Formula & Space group & Theory & Average volume per atom [A^3/atom] & lab value \\
\hline
MgSnO3 & Imma & r2SCAN meta-GGA & 11.3 & - \\
KLiSO4 & F-43m & r2SCAN meta-GGA & 15.8 & KLiSO4 (P63): volume 14.12 Å³/atom (diffraction) \\
WNi2Pt2 & C2/m & DFT-LDA & 13.0 & - \\
In2CN2O2 & P63/mmc & r2SCAN meta-GGA & 12.5 & - \\